Q: What does DFT-PBEsol give for Ca2La2Ag2SeS5 in Cm?
A: The Hill-averaged shear modulus G_H is 24.41 GPa, the Hill-averaged Young's modulus is 63.58 GPa, the ν_VRH is 0.303, the longitudinal wave speed c_L in a polycrystal is 4.247 km s⁻¹ and the transverse sound velocity v_t of the polycrystalline aggregate is 2.259 km s⁻¹.

Task: estimate the DFT (LDA) result for BaHgIn3 in I-4m2.
Answer: DOS near E_F (about ±0.2 eV) 0.379 states/eV per atom

Task: estimate the r2SCAN+SOC result for Sn2Si3C4Ge in R3m.
Answer: formation energy per atom 0.4 eV atom⁻¹

Task: estimate the DFT-PBEsol result for ZrPtIn in P6_3/mmc (remark: without LO-TO splitting).
Answer: highest optical phonon frequency at Γ 202 cm⁻¹

Task: estimate the DFT-PBEsol result for Cs2KAg3C6 in C2/m (remark: doubtful: it relaxed to a cell whose proportions differ from the given one's by over 8%).
Answer: conduction-band effective mass 0.49 m_e

Q: What does DFT (r2SCAN) give for La4Zr in R-3m (at 2 GPa)?
A: The lattice parameter a is 3.513 Å, the unit cell dimension c is 43.51 Å, the crystal density is 6.929 g/cm3, the mean nearest-neighbour distance is 3.428 Å and the mean distance between the zirconium site and the 12 closest atoms is 3.442 Å.

Q: What does r2SCAN+D3(BJ)-ATM give for Sn3GeS2Se6 in P3m1 (+1.2% uniaxial strain along [1-100])?
A: The E(ε) − E(0) is 1.156 meV atom⁻¹ and the uniaxial normal stress (compression negative) is 1.234 GPa.

Task: estimate the DFT-PBEsol result for ordered Hf0.25Zr0.75O2 in Pmm2.
Answer: mean atomic volume 21 Å³/atom

Task: estimate the r2SCAN+D3(BJ) result for GeSe in Cmc2_1.
Answer: mean atomic volume 26 Å³/atom
Measurements on GeSe (Pnma) find a volume of 22.57 Å³/atom (diffraction).

Task: estimate the HSE12 result for Ag2SnGeAs2 in P1 (on the lattice of Au2SnGeAs2).
Answer: theoretical energy gap 0.0 eV

Task: estimate the DFT-PBEsol result for Rb2N3I in P4/mbm.
Answer: theoretical smallest valence-to-conduction band gap at the same k-point 4.096 eV

Q: What does DFT (r2SCAN) give for Li2PtO3 in C2/m (+2.25% uniaxial strain along [100]) (remark: without LO-TO splitting)?
A: The highest optical phonon frequency at Γ is 604 cm⁻¹.

Task: estimate the DFT-PBEsol result for HfCu5Al in P4/mmm.
Answer: mean atomic volume 14 Å³/atom

Q: What does WC give for MgSnTe2 in R-3m?
A: The mean atomic volume is 29 Å³/atom.

Task: estimate the rVV10+U result for SnNBr in P4/nmm.
Answer: theoretical energy gap 0.0 eV

Task: estimate the hybrid DFT (HSE06) result for Ru2GeAl in P4/mmm.
Answer: θ_D^el 493.0 K

Q: What does optB88-vdW give for Cu2SiSe3 in Imm2?
A: The formation energy per atom is -0.2 eV atom⁻¹.

Task: estimate the DFT-PBEsol result for IrNi in Pm-3m.
Answer: mean atomic volume 12 Å³/atom

Q: What does DD-r2SCANH give for InGa4P2As3 in R3m (at 2 GPa)?
A: The theoretical energy gap is 1.6 eV.

Task: estimate the DFT (r2SCAN) result for pyroxene-type BiGaO3 (-0.75% biaxial strain in the (010) plane).
Answer: longest Ga–X distance (X = first-shell neighbor) 1.866 Å and perpendicular strain ε_⊥ along the (010) normal 0.618 %

Task: estimate the PET-OMat-S (machine-learned potential) result for Sc2AlHg in Fm-3m (on the lattice of Sc2AlIn) (remark: without LO-TO splitting).
Answer: highest optical phonon frequency at Γ 243 cm⁻¹

Q: What does SevenNet-0 (machine-learned potential) give for antiperovskite Gd3AlC (-3.6% biaxial strain in the (001) plane, other dimensions held)?
A: The lowest optical phonon frequency at Γ (imaginary shown as negative) is 46.98 cm⁻¹.

Q: What does hybrid DFT (HSE06) give for CsLiZnS2 in I-4m2?
A: The ω_max(Γ) of the simulation cell is 427.1 cm⁻¹.

Task: estimate the DFT (r2SCAN) result for Ba4Y3LuO10 in Cm (-3% biaxial strain in the (010) plane).
Answer: lattice parameter a 8.664 Å, cell length b 17.12 Å, unit cell dimension c 6.031 Å, crystal density 5.952 g/cm3, mean nearest-neighbour distance 2.250 Å and shortest bond length from Ba to its first coordination sphere 2.646 Å